{"formula": "O1-CoO₂", "xc": "r²SCAN+U+rVV10", "remark": "without scattering by spins", "a-axis lattice thermal conductivity κ_lat at 300 K (r2SCAN+U, phonon BTE) [W/(m K)]": 235.96, "r2SCAN+U phonon thermal conductivity in the b direction at 300 K from the Boltzmann transport equation [W/(m K)]": 235.96, "r²SCAN+U Boltzmann transport lattice thermal conductivity κ_lat along [001] at 300 K [W/(m K)]": 5.88, "orientation-averaged κ_ph at 300 K with all elements monoisotopic (Boltzmann transport, r2SCAN with a Hubbard U correction) [W/(m K)]": 159.65, "lattice thermal conductivity along the most conductive direction at 300 K (BTE, r2SCAN+U) [W/(m K)]": 235.96}
{"formula": "LiNbO3-type O₃SnZn", "xc": "r²SCAN", "average volume per atom [A^3/atom]": 11}
{"formula": "orthorhombic K₂NiP₂", "sg": "Cmcm, No. 63", "xc": "r²SCAN", "D_calc [g/cc]": 2.71, "energy relative to the most stable decomposition products [meV per atom]": -35, "atomization energy per atom [eV/atom]": 3.21}
{"formula": "RbNbS2", "sg": "P63/mmc", "case": "wavelength: 850, thickness: 1500, diameter: 20, bias: 2, gap: HSE06, bands: hse06", "xc": "HSE06, with r²SCAN's spin-orbit correction", "theoretical energy gap of the photodiode's absorbing layer [eV]": 1.01}
{"formula": "(112̄6) hexagonal Al₃Co surface", "sg": "P6₃/mmc, No. 194", "case": "non-spin-polarized", "xc": "r²SCAN", "WF [eV]": 4.5}
{"formula": "cubic Cu₂GeLi", "sg": "Fm3̄m, No. 225", "case": "start: PBEsol", "xc": "G0W0 from PBEsol", "PBEsol+G0W0 quasiparticle lifetime of electrons 2 eV above the Fermi level [fs]": 24.4, "PBEsol+G₀W₀ inelastic mean free path (IMFP) of 2 eV electrons [nm]": 17.3, "G0W0/PBEsol hot-hole lifetime at 2 eV [fs]": 11.9, "hole inelastic mean free path at 2 eV (G0W0 on top of PBEsol) [nm]": 5.2, "PBEsol+G₀W₀ inelastic mean free path (IMFP) of 5 eV electrons [nm]": 3.4}
{"formula": "(210) monoclinic B₂LaLuO₆ surface", "sg": "P2₁/m, No. 11", "xc": "r²SCAN", "ionization potential [eV]": 6.2}
{"formula": "tetragonal DyIrRu₂Sc₂", "sg": "P4/mmm, No. 123", "xc": "r²SCAN", "bulk modulus B_0 [GPa]": 150}
{"formula": "monoclinic CrLiNiO₈P₂", "sg": "Cm, No. 8", "case": "temperature: 300", "xc": "Boltzmann equation in the hybrid HSE06", "remark": "without scattering by spins", "direction-averaged lattice thermal conductivity κ_lat at 300 K from the HSE06 phonon BTE [W/(m K)]": 8.00, "HSE06 Boltzmann-transport lattice thermal conductivity κ_l along the poorest-conducting direction at 300 K [W/(m K)]": 5.57, "lattice thermal conductivity anisotropy ratio κ_max/κ_min at 300 K (BTE, HSE06)": 1.71}
{"formula": "antifluorite PRh₂", "case": "spin-orbit: if heavy", "xc": "phonons alone in r²SCAN, at 300 K", "resistivity due to electron-phonon scattering at 300 K [micro-ohm cm]": 3.92, "electron MFP at 300 K (r²SCAN, incl. SOC correction if any) [nm]": 25.0}
{"formula": "tetragonal GeHfO₄", "sg": "I4₁/a, No. 88", "xc": "r²SCAN, at 300 K with vibrations", "vibrationally corrected r²SCAN volume at 300 K [A^3/atom]": 10.42, "lab value": "volume 10.34 Å³/atom (diffraction)"}
{"formula": "(105) tetragonal CoCu₂Ga₂ surface", "sg": "I4/mmm, No. 139", "xc": "r²SCAN", "surface energy σ [J m⁻²]": 1.4}
{"formula": "CaSc2Se3", "sg": "P-3m1", "xc": "r²SCAN", "average volume per atom [A^3/atom]": 22}
{"formula": "cubic ordered BeTe₀.₂₅Se₀.₇₅", "sg": "P4̄3m, No. 215", "xc": "r²SCAN", "bulk modulus B_0 [GPa]": 73}
{"formula": "orthorhombic Li₃NO₃U", "sg": "Imm2, No. 44", "xc": "r²SCAN", "ω_max(Γ) without LO-TO splitting [cm-1]": 604, "strength of the most intense infrared absorption line normalised to the summed strength of all lines [%]": 44, "integrated intensity of the strongest infrared band [km/mol per formula unit]": 4583, "volume-normalised total infrared band strength [km/mol per Å³]": 125.01, "position of the strongest IR band [cm-1]": 536}
{"formula": "monoclinic Ca₂InO₆Te", "sg": "P2₁/c, No. 14", "xc": "r²SCAN", "enthalpy of formation [eV/atom]": -2.2}